Q: What does r2SCAN+D3(BJ) give for hexagonal AlBNP [P-6m2]?
A: The formation energy is -0.55 eV/atom.

Q: What does DFT-PBEsol give for orthorhombic GePd2Si [Pmn2_1]?
A: The formation energy is -0.56 eV/atom.

Q: What does DFT-PBE give for cubic CsCuMoS4 (cesium copper molybdenum sulfide) [F-43m] (remark: doubtful: it includes the strain energy of another functional's geometry)?
A: The formation energy is -0.59 eV/atom.

Q: What does DFT (r2SCAN) give for tetragonal CHf3N3Ti [P4mm]?
A: The formation energy is -1.80 eV/atom.

Task: estimate the SevenNet-l3i5 (machine-learned potential) result for RuNbN2 [P4/mmm].
Answer: formation energy -0.04 eV/atom

Task: estimate the DFT-PBEsol result for rhombohedral Ge2HfN4 [R3m] (remark: doubtful).
Answer: formation energy -0.49 eV/atom

Q: What does PET-OMAD-S (machine-learned potential) give for BaCaNI [Pmm2]?
A: The formation energy is -1.04 eV/atom.

Q: What does DFT-PBEsol give for trigonal S4SbTa [P3m1] (remark: doubtful: it includes the strain energy of another functional's geometry)?
A: The formation energy is -0.56 eV/atom.

Q: What does LAK give for KScZr2O6 [Pmm2]?
A: The formation energy is -3.38 eV/atom.

Q: What does DFT-PBE give for rhombohedral AgAlSSe [R3m] (remark: doubtful: it includes the strain energy of another functional's geometry)?
A: The formation energy is -0.56 eV/atom.

Q: What does DFT-PBEsol give for SrPbZrRuO6 [Pmmm]?
A: The formation energy is -2.21 eV/atom.

Task: estimate the DFT-PBEsol result for hexagonal YLuO3 (yttrium lutetium oxide) [P6_3/mmc].
Answer: formation energy -3.59 eV/atom

Q: What does DFT-PBE give for monoclinic GePt2Ru2Si3 [Pm]?
A: The formation energy is -0.59 eV/atom.

Task: estimate the DFT-PBE result for orthorhombic NaLaHf2O6 (sodium lanthanum hafnium oxide) [Pmm2] (remark: doubtful: it includes the strain energy of another functional's geometry).
Answer: formation energy -3.30 eV/atom

Task: estimate the optB86b-vdW result for monoclinic CMoNTi [Pm] (remark: doubtful: it includes the strain energy of another functional's geometry).
Answer: formation energy -0.90 eV/atom

Q: What does DFT-PBEsol give for trigonal Hg2MgTe3 (mercury magnesium telluride) [P3m1]?
A: The formation energy is -0.36 eV/atom.

Task: estimate the DFT-PBEsol result for tetragonal Sc2GaAlN4 (scandium gallium aluminum nitride) [I4/mmm].
Answer: formation energy -1.34 eV/atom

Q: What does DFT-PBE give for monoclinic As3GaIn3Sb [Pm]?
A: The formation energy is -0.18 eV/atom.

Task: estimate the MACE-MPA-0 (machine-learned potential) result for Pb4SnSeTe4 [P4mm] (remark: doubtful: it includes the strain energy of another functional's geometry).
Answer: formation energy -0.23 eV/atom

Task: estimate the DFT-PBE result for M'-O4TaY (initial structure: P2/c) (remark: doubtful: it includes the strain energy of another functional's geometry).
Answer: formation energy -3.34 eV/atom
In experiments on O4TaY (P2/c), the formation enthalpy is -2067 kJ/mol (M' monoclinic, powder, 298 K, oxide melt solution calorimetry with literature oxide enthalpies).

Task: estimate the PET-OMat-S (machine-learned potential) result for hexagonal PrAuSn intermetallic [P6_3/mmc].
Answer: formation energy -0.79 eV/atom

Task: estimate the DFT-PBEsol result for orthorhombic TaTiSi2 (tantalum titanium silicide) [Pmc2_1].
Answer: formation energy -0.69 eV/atom

Task: estimate the DFT-PBE result for trigonal Ti5TaC4 (titanium tantalum carbide) [P3m1].
Answer: formation energy -0.68 eV/atom

Q: What does LAK give for Ga2ScAlO6 [P4/mmm] (remark: doubtful: it includes the strain energy of another functional's geometry)?
A: The formation energy is -1.66 eV/atom.

Q: What does DFT-PBE give for orthorhombic TaWMo2P4 (tantalum tungsten molybdenum phosphide) [Pmm2]?
A: The formation energy is -0.67 eV/atom.

Q: What does DFT-PBE give for hexagonal GaVC2 (gallium vanadium carbide) [P6_3mc]?
A: The formation energy is 0.42 eV/atom.

Q: What does DFT-PBEsol give for InAlN2 [I-42d]?
A: The formation energy is -0.74 eV/atom.

Task: estimate the DFT-PBEsol result for monoclinic CN3TaW3 [Cm].
Answer: formation energy -0.18 eV/atom

Q: What does MACE-MPA-0 (machine-learned potential) give for orthorhombic PdSe2 (palladium selenide) [Pbca] (remark: doubtful: it includes the strain energy of another functional's geometry)?
A: The formation energy is -0.28 eV/atom.

Q: What does MS2 give for ScY2AlO6 [R3] (remark: doubtful: it includes the strain energy of another functional's geometry)?
A: The formation energy is -3.51 eV/atom.

Task: estimate the TPSS result for monoclinic HfZrTi2O8 (hafnium zirconium titanium oxide) [C2/m] (remark: doubtful: it includes the strain energy of another functional's geometry).
Answer: formation energy -3.26 eV/atom

Q: What does SevenNet-0+D3(BJ) (machine-learned potential) give for cubic O6PbSbTa [F-43m]?
A: The formation energy is -1.95 eV/atom.